Simulation summary

IrPdSi$_2$ [Pmm2], gallium substitutional on silicon (site 4 of 6), dopant: Ga, 8.33%; DFT-r2SCAN; cell parameter a 2.977 Å; b 3.638 Å; lattice constant c 15.39 Å; mean distance between the dopant and its 12 nearest neighbours 2.727 Å; lattice volume change on a per-atom basis 0.398 %
GaVSe$_4$ [I$\bar{4}$], cadmium substitutional on gallium, dopant: Cd, 20%; DFT-PBEsol; cell parameter a 5.460 Å; lattice constant c 10.17 Å; mean distance between the dopant and its 4 nearest neighbours 2.625 Å; lattice volume change on a per-atom basis 0.727 %
γ-Ge$_3$N$_4$ [Fd$\bar{3}$m], gallium substitutional on germanium (4-fold site), 1 in every 12 substituted; DFT (LDA); cell parameter a 8.194 Å; mean distance between the dopant and its 4 nearest neighbours 1.926 Å; lattice volume change on a per-atom basis 0.699 %
Hf2TaWC3 [R3m], Nb substituting for Ta, 1 in 4; DFT-PBE; cell parameter a 3.186 Å; lattice constant c 30.80 Å; mean distance between the dopant and its 6 nearest neighbours 2.249 Å; lattice volume change on a per-atom basis 0.065 %
beta-Sn [I41/amd]; DFT-PBEsol; cell parameter a 5.811 Å; lattice constant c 3.161 Å; calculated density 7.387 g/cm3; mean nearest-neighbor separation 3.011 Å; shortest interatomic distance 3.011 Å; vs experiment: a = 5.832, c = 3.181 Å (β (white tin, tetragonal), 298 K), density = 7.31 g/cm³ (white, tetragonal, 298 K)
Nb2WCN2 [P3m1]; DFT-PBE; cell parameter a 2.949 Å; lattice constant c 8.640 Å
In2Ga3AlP6 [Cm]; DFT-PBEsol; cell parameter a 20.49 Å; b 3.938 Å; lattice constant c 6.493 Å; ∠(a, c) of the conventional cell 90.03 deg
SnGe7Si2 [Cm], B substituting for Ge (site 4 of 7), 1 in 21; DFT-PBEsol; cell parameter a 6.883 Å; b 3.974 Å; lattice constant c 16.59 Å; mean distance between the dopant and its 4 nearest neighbours 2.134 Å; lattice volume change on a per-atom basis -3.551 %
Ge$_4$Si$_3$C [R3m], gallium substitutional on silicon (site 1 of 3), 1 in every 12 substituted; DFT-PBEsol; cell parameter a 3.747 Å; lattice constant c 37.59 Å; mean distance between the dopant and its 4 nearest neighbours 2.401 Å; lattice volume change on a per-atom basis 0.359 %
rock-salt YSb [Fm$\bar{3}$m], tin substitutional on antimony, dopant: Sn, 12.5%; DFT-PBEsol; cell parameter a 6.119 Å; mean distance between the dopant and its 6 nearest neighbours 3.062 Å; lattice volume change on a per-atom basis 0.054 %
TiCo$_6$Ge$_6$ [P6/mmm]; DFT-PBEsol; cell parameter a 4.951 Å; lattice constant c 7.620 Å; calculated density 8.594 g/cm3; mean nearest-neighbor separation 2.414 Å; average distance from Ge to its 6 nearest neighbors 2.438 Å
Ge$_3$Si$_7$ [Imm2]; DFT-PBE; cell parameter a 3.923 Å; b 19.60 Å; lattice constant c 5.546 Å; calculated density 3.228 g/cm3; mean nearest-neighbor separation 2.380 Å; average distance from Ge to its 4 nearest neighbors 2.421 Å
A15 Mo$_3$Ga, zinc substitutional on gallium, 1 in every 8 substituted; DFT-PBEsol; cell parameter a 4.912 Å; mean distance between the dopant and its 12 nearest neighbours 2.740 Å; lattice volume change on a per-atom basis -0.139 %
eta2-AlCu [C2/m], cobalt substitutional on copper (site 3 of 3), 1 in every 15 substituted; DFT-PBEsol; cell parameter a 11.91 Å; b 4.049 Å; lattice constant c 6.802 Å; mean distance between the dopant and its 11 nearest neighbours 2.532 Å; lattice volume change on a per-atom basis -0.661 %
Zn$_3$HgS$_2$Te$_2$ [P3m1]; DFT-PBEsol; cell parameter a 4.133 Å; lattice constant c 13.56 Å
HfZrSe$_4$ [P2$_1$/m]; PBE+D3(BJ); cell parameter a 8.840 Å; b 3.734 Å; lattice constant c 8.851 Å; calculated density 6.669 g/cm3; mean nearest-neighbor separation 2.670 Å; ∠(a, c) of the conventional cell 93.58 deg
rock-salt CdS [Fm-3m], Al substituting for Cd, 1 in 16; DFT (LDA); cell parameter a 5.324 Å; mean distance between the dopant and its 6 nearest neighbours 2.475 Å; lattice volume change on a per-atom basis -0.902 %
MgAu2SiO4 [P-3m1]; DFT-PBE; cell parameter a 2.867 Å; lattice constant c 15.73 Å
rhombohedral GeTe; DFT-PBE; cell parameter a 4.218 Å; lattice constant c 10.85 Å; calculated density 5.969 g/cm3; mean nearest-neighbor separation 2.847 Å; average distance from Te to its 3 nearest neighbors 2.847 Å; vs experiment: a = 4.156, c = 10.663 Å (rhombohedral), density = 6.2 g/cm³
MgPbSSe [Cm], chlorine substitutional on sulfur, 25% Cl doping, -1.6% biaxial strain in the (11$\bar{2}$0) plane; DFT-PBE; cell parameter a 6.878 Å; b 4.127 Å; lattice constant c 7.041 Å; mean distance between the dopant and its 6 nearest neighbours 2.940 Å; lattice volume change on a per-atom basis 0.845 %
CsRbNaScF6 [F-43m], Ba substituting for Cs, 1 in 4; DFT-PBEsol; cell parameter a 8.653 Å; mean distance between the dopant and its 12 nearest neighbours 2.883 Å; lattice volume change on a per-atom basis -1.454 %
CaAl$_2$Si$_2$ [P$\bar{3}$m1]; DFT-PBE; cell parameter a 4.162 Å; lattice constant c 7.089 Å; vs experiment: a = 4.13, c = 7.145 Å (single crystal, single-crystal X-ray diffraction)
SnGe [P63mc]; DFT (LDA); cell parameter a 4.270 Å; lattice constant c 7.028 Å; calculated density 5.725 g/cm3; mean nearest-neighbor separation 2.618 Å; shortest distance between non-H atoms 2.618 Å
HfZrTi$_2$O$_8$ [I$\bar{4}$]; DFT-PBE; cell parameter a 4.986 Å; lattice constant c 10.56 Å
Al4GeO8 [C2/m]; DFT-PBE; cell parameter a 11.84 Å; b 2.946 Å; lattice constant c 9.233 Å; calculated density 3.858 g/cm3; mean nearest-neighbor separation 1.813 Å; ∠(a, c) of the conventional cell 124.5 deg; vs experiment: Al4GeO8 (phase not stated): density = 3.63 g/cm³
Ti2VC2N [I4mm]; DFT-PBEsol; cell parameter a 2.968 Å; lattice constant c 12.69 Å; calculated density 5.490 g/cm3; mean nearest-neighbor separation 2.086 Å; shortest interatomic distance 2.060 Å
K$_2$NaInP$_2$ [C2/c]; DFT-PBE; cell parameter a 9.440 Å; b 15.04 Å; lattice constant c 6.677 Å
KH$_2$PO$_3$Te [Cm], silicon substitutional on phosphorus, 1 in every 4 substituted; DFT-r2SCAN; cell parameter a 6.660 Å; b 6.464 Å; lattice constant c 6.519 Å; mean distance between the dopant and its 3 nearest neighbours 1.644 Å; lattice volume change on a per-atom basis 1.326 %
Fe$_2$CoNi [P4/mmm], zinc substitutional on cobalt, dopant: Zn, 25%; DFT-PBE; cell parameter a 2.936 Å; lattice constant c 5.410 Å; mean distance between the dopant and its 14 nearest neighbours 2.658 Å; lattice volume change on a per-atom basis 1.275 %
InTe [P6$_3$/mmc]; PBE+D3(BJ); cell parameter a 4.299 Å; lattice constant c 17.50 Å; calculated density 5.746 g/cm3; mean nearest-neighbor separation 2.814 Å; avg. interlayer spacing 8.752 Å; vs experiment: InTe (I4/mcm): density = 6.29 g/cm³ (298 K)
Sn$_4$Ge$_9$Si$_3$ [P3m1], indium substitutional on tin (site 1 of 4), dopant: In, 25%; DFT-PBEsol; cell parameter a 4.098 Å; lattice constant c 27.47 Å; mean distance between the dopant and its 4 nearest neighbours 2.634 Å; lattice volume change on a per-atom basis -0.308 %
Si2CGe [P-4m2], Sb substituting for Ge, 1 in 8; DFT-PBE; cell parameter a 3.500 Å; lattice constant c 5.131 Å; mean distance between the dopant and its 4 nearest neighbours 2.494 Å; lattice volume change on a per-atom basis 1.849 %